Calculated properties

formula	symmetry	case	method	remark	magnetization M [μ_B/atom]	expt.
Li3SbNi2O6	C2/c	+0.75% biaxial strain in the (100) plane	DFT (PBE)	-	0.3	-
Fe$_{2}$PtNi	I4/mmm	-	DFT (PBEsol)	-	1.6	-
Cr$_{2}$MnP$_{3}$	P$\bar{3}$m1	-	DFT (PBE)	-	0.2	-
CrNi$_{3}$Tl$_{2}$Se$_{4}$	P$\bar{4}$m2	-	DFT-LDA	-	0.2	-
NiFe	Pm-3m	-	DFT (PBEsol)	-	1.7	NiFe (alloy, Fm-3m): saturation moment per atom = 1.64 μB (magnetic induction)
Fe$_{6}$CoPt	P4/mmm	ε$_{biax}$ = -0.5% in the (001) plane	DFT (PBEsol)	-	2.3	-
infinite-layer CaCoO$_{2}$	P4/mmm	-	vdW-DF-cx	-	0.5	-
LiGd4Sn15	R-3m	-	PBE+U	-	0.0	-
Co$_{2}$Cu	I4/mmm	-	DFT (PBE)	-	1.1	-
CrSi$_{2}$	Fm$\bar{3}$m	-	AM05	-	0.8	-
La$_{2}$TiFeO$_{6}$	P4/mmm	-	PW91	-	0.3	-
Fe$_{5}$Co$_{4}$Ni	P4/mmm	ε$_{biax}$ = +0.5% in the (001) plane	DFT (PBEsol)	-	2.1	unstrained Fe5Co4Ni (alloy, Im-3m): saturation moment per atom = 2.126 μB (300 K, VSM saturation at room temperature)
CrBr$_{2}$	C2/m	-	rVV10	not the ground state	1.3	-
Na$_{4}$Co$_{3}$O$_{6}$	Cm	-	DFT (r2SCAN)	-	0.5	-
SrEu$_{3}$O$_{4}$	Pm$\bar{3}$m	-	DFT (PBEsol)	-	2.6	-
LiTiC$_{2}$O$_{6}$	R32	-	DFT (PBE)	-	0.1	-
MoReTe$_{4}$	P$\bar{6}$m2	-	DFT (PBEsol)	-	0.1	-
LaNdBi2	R-3m	+3% biaxial strain in the (0001) plane	DFT (PBE)	-	0.8	-
Li$_{4}$MnTe$_{3}$O$_{12}$	P2	-	DFT (r2SCAN)	-	0.1	-
hexagonal manganese cobalt iron germanide (Mn2CoFeGe2)	P-6m2	-	DFT (PBE)	-	1.0	-
MnFe$_{4}$SiP$_{2}$	I4/mcm	-	DFT (PBE)	-	1.0	-
Ca$_{2}$TiVO$_{6}$	P4/mmm	under 3 GPa pressure	hybrid DFT (HSE06)	doubtful	0.1	-
MnFeSiO$_{4}$	P2$_{1}$2$_{1}$2$_{1}$	-	PBE+U	-	0.0	-
HfTiV2O8	P2	at 3 GPa	DFT (r2SCAN)	-	0.2	-
PbCr$_{2}$O$_{4}$	Ama2	-	PBE+U	-	0.9	-
stannite Cu$_{2}$MnSnS$_{4}$	I$\bar{4}$2m	-	SCAN	-	0.6	saturation moment per atom = 0.5875 μB (in a saturating field, 1.4 K, vibrating-sample magnetometry)
Li$_{2}$NiMn$_{3}$O$_{8}$	R$\bar{3}$m	ε$_{biax}$ = +1% in the (0001) plane	PBE+U	not the ground state	0.8	unstrained LiNi0.5Mn1.5O4 (cation-ordered cubic spinel, P4332): saturation moment per atom = 0.4571 μB (powder, 2 K, VSM magnetization isotherm)
Mn2ZrTiO6	R3	-	DFT (PBE)	not the ground state	1.0	-
CuZnO$_{2}$	R$\bar{3}$m	under 12 GPa pressure	hybrid DFT (HSE06)	-	0.2	-
KCo2Mg9	P6/mmm	-	DFT (PBEsol)	-	0.0	-
Fe3GeS4O	P-6m2	+1.2% biaxial strain in the (0001) plane	DFT (PBE)	-	1.3	-
FeCuIr4Se8	F-43m	+1% uniaxial strain along [001]	hybrid DFT (HSE06)	not the ground state	0.4	-